DFT results

We ran LDA on epsilon-InSe (applied [1-100]–[0001] shear of +3.38%) (remark: without LO-TO splitting) and found that its highest optical phonon frequency at Γ is 231 cm^-1. In the lab, unstrained InSe (P-6m2) shows a highest zone-centre phonon of 226 cm⁻¹ (Raman scattering).